Compound & Symmetry & Case & Functional & Remark & Result & expt. \\
\hline
carbon ditelluride & Pnma, no. 62 & - & HSE06+D3(BJ) & - & calculated smallest direct gap 1.530 eV; hole mass (harmonic mean over directions) 0.588 m_e & - \\
Si5H10N2Te2 & C2/c & at 6 GPa & sX-LDA & - & calculated smallest direct gap 2.328 eV & - \\
ZrSe$_2$O$_6$ & P$\bar{3}$m1, no. 164 & - & HSE06+D3 & doubtful: it relaxed to a cell whose proportions differ from the given one's by over 8% & calculated smallest direct gap 5.612 eV & - \\
Cu2GeSe3 & Cc & +0.5% uniaxial strain along [100] & HSE06 & - & calculated smallest direct gap 0.417 eV & unstrained Cu2GeSe3 (Cc): band gap = 0.81 eV (300 K, optical absorption edge) \\
AlAgGeO$_4$ & I$\bar{4}$, no. 82 & - & HSE06 & - & calculated smallest direct gap 2.494 eV & - \\
NaCu3Te2 & R-3m & - & TASK & doubtful: this method may have relaxed the cell to another structure than the given one & calculated smallest direct gap 1.427 eV & - \\
HgSrBaP$_2$ & Cmc2$_1$, no. 36 & - & HSE06 & - & calculated smallest direct gap 1.042 eV & - \\
C$_5$H$_8$NO$_3$PSe & P2$_1$/c, no. 14 & - & PBEsol+D3 & - & calculated smallest direct gap 1.919 eV & - \\
BaAs$_2$Cl$_8$ & C2/m, no. 12 & - & HSE06+D3 & - & calculated smallest direct gap 3.998 eV & - \\
chalcopyrite silver indium ditelluride & - & ε$_{biax}$ = +1% in the (100) plane, all other strains zero & HSEsol & - & calculated smallest direct gap 0.832 eV & unstrained AgInTe2 (I-42d): smallest direct gap = 1.12 eV (300 K, absorption) \\
Nb$_2$TaBa$_4$LiO$_{12}$ & I4/mmm, no. 139 & - & GW (G0W0@r2SCAN) & - & calculated smallest direct gap 4.340 eV & - \\
orpiment (arsenious sulfide) & P2$_1$/c, no. 14 & under biaxial strain of -2% in the (010) plane & HSE06+D3(BJ) & - & calculated smallest direct gap 2.911 eV & unstrained As2S3 (phase not stated): smallest direct gap = 2.9 eV (single crystal, 10 K, strong direct-transition edge, optical absorption) \\
PNS$_2$Cl$_6$ & Immm, no. 71 & - & evGW0@r2SCAN & - & calculated smallest direct gap 4.646 eV & - \\
SnHgLi$_2$SSe$_3$ & Cm, no. 8 & - & rev-vdW-DF2 & - & calculated smallest direct gap 0.893 eV & - \\
calcium dicarbide & I4/mmm, no. 139 & ε$_{biax}$ = +4.5% in the (001) plane, all other strains zero & B3LYP & - & calculated smallest direct gap 4.403 eV & - \\
lanthanum monosilicate & C2/c, no. 15 & - & PBEsol & - & calculated smallest direct gap 4.038 eV & - \\
C$_9$H$_7$P$_3$ & P$\bar{1}$, no. 2 & under biaxial strain of -1% in the (001) plane & rVV10 & - & calculated smallest direct gap 1.118 eV & - \\
hexagonal LiO & P63/mmc & - & GW (G0W0@HSE06) & - & calculated smallest direct gap 6.728 eV & optical gap = 3.0 eV (powder, 295 K, UV/Vis diffuse reflectance) \\
C$_{10}$H$_{12}$As$_2$O$_4$ & P$\bar{1}$, no. 2 & - & HSE06+D3 & - & calculated smallest direct gap 5.007 eV & - \\
silicon(IV) oxide & P2$_1$/c, no. 14 & - & DSH & - & calculated smallest direct gap 10.88 eV & SiO2 (P42/mnm): optical gap = 8.75 eV (single crystal, 290 K, optical absorption threshold) \\
Sb$_7$O$_5$F$_{11}$ & C2, no. 5 & 5 GPa & evGW0@r2SCAN & - & calculated smallest direct gap 5.657 eV & - \\
orthorhombic potassium metaaluminate & - & under biaxial strain of +1.6% in the (001) plane & HSE06 & - & calculated smallest direct gap 5.714 eV & - \\
Cd$_4$ZnSe$_5$ & I$\bar{4}$, no. 82 & - & r2SCAN-L & - & calculated smallest direct gap 0.938 eV & - \\
ZrSiC$_2$ & P3m1, no. 156 & - & PBEsol & - & calculated smallest direct gap 0.303 eV & - \\
C$_3$H$_6$NSb & C2/c, no. 15 & - & PBEsol+D3 & - & calculated smallest direct gap 3.484 eV & - \\
BaAs2Nb2O9 & I4/mmm & - & HSE06+D3(BJ) & - & calculated smallest direct gap 2.265 eV; median energy of the optical transitions 7.034 eV & - \\
PbGeP$_2$ & I$\bar{4}$2d, no. 122 & - & HSE06 & - & calculated smallest direct gap 0.516 eV & - \\
SnHfS$_2$Se$_2$ & P$\bar{3}$m1, no. 164 & - & PBE0 & - & calculated smallest direct gap 2.812 eV & - \\
AuPF$_6$ & F$\bar{4}$3m, no. 216 & - & HSE06 & - & calculated smallest direct gap 3.845 eV & - \\
digallium trisulfide & I4$_1$md, no. 109 & uniaxial strain ε = +2% along [001] & PBE0 & - & calculated smallest direct gap 4.282 eV & unstrained Ga2S3 (Cc): band gap = 3.2 eV \\
Na2PdSe2 & Cmc21 & - & HSE06 & - & calculated smallest direct gap 2.247 eV & - \\
tetragonal silver gallium disulfide & - & - & HSE06@PBE & - & calculated smallest direct gap 2.210 eV & band gap = 2.62 eV (298 K) \\